According to LDA, BaBeSi (space group P63/mmc, No. 194) (compare: mixture) has a V0 (LDA) of 22.63 Å³ per atom and an energy of formation ΔEf (DFT-LDA) of -0.195 eV per atom.
At the LDA level, rock-salt SnS (space group Fm-3m) (compare: structure) shows a V0 (LDA) of 23.05 Å³ per atom and an energy of formation ΔEf (DFT-LDA) of -0.462 eV per atom. Measurements on it find a volume of 24.39 Å³/atom (diffraction). Measurements on SnS (herzenbergite, Pnma) find a formation enthalpy of -24 kcal/mol, or -0.52 eV/atom.
According to LDA, double perovskite Ca3WO6 (compare: structure) has a V0 (LDA) of 12.25 Å³ per atom and an energy of formation ΔEf (DFT-LDA) of -3.180 eV per atom. In the lab, it shows a volume of 12.91 Å³/atom (diffraction) and a formation enthalpy of -2930 kJ/mol (298 K, thermochemical tables).
At the LDA level, Ti2O3F2 (space group Cmmm, No. 65) (compare: mixture) shows a V0 (LDA) of 12.30 Å³ per atom and an energy of formation ΔEf (DFT-LDA) of -3.463 eV per atom.
At the LDA level, SrCuBi (space group P63/mmc) (compare: mixture) shows a V0 (LDA) of 25.66 Å³ per atom and an energy of formation ΔEf (DFT-LDA) of -0.563 eV per atom.
At the LDA level, GdMgPd2 (space group Fm-3m, No. 225) (compare: mixture) shows a V0 (LDA) of 18.13 Å³ per atom, an energy of formation ΔEf (DFT-LDA) of -0.746 eV per atom and a largest magnetic moment on any atom from DFT-LDA of 6.93 Bohr magnetons.
At the LDA level, CsNi3Sn5 (space group P6/mmm) (compare: unasked) shows a V0 (LDA) of 24.18 Å³ per atom and an energy of formation ΔEf (DFT-LDA) of -0.269 eV per atom.
According to LDA, KLi(ClO4)2 (space group P-3, No. 147) (compare: mixture) has a V0 (LDA) of 12.34 Å³ per atom and an energy of formation ΔEf (DFT-LDA) of -0.973 eV per atom.
At the LDA level, CoNi14In7 (space group Amm2) (compare: mixture) shows a V0 (LDA) of 13.16 Å³ per atom, an energy of formation ΔEf (DFT-LDA) of -0.117 eV per atom and a largest magnetic moment on any atom from DFT-LDA of 1.09 Bohr magnetons.
According to LDA, CuNbO3 (space group C2/m) (compare: unasked) has a V0 (LDA) of 13.21 Å³ per atom and an energy of formation ΔEf (DFT-LDA) of -2.196 eV per atom. When it is measured, the volume is 13.54 Å³/atom (diffraction).
At the LDA level, Sc3Pt2 (space group R-3, No. 148) (compare: structure) shows a V0 (LDA) of 19.05 Å³ per atom and an energy of formation ΔEf (DFT-LDA) of -1.045 eV per atom.
At the LDA level, IrBe2 (space group Cmcm) (compare: elements) shows a V0 (LDA) of 9.73 Å³ per atom and an energy of formation ΔEf (DFT-LDA) of -0.579 eV per atom.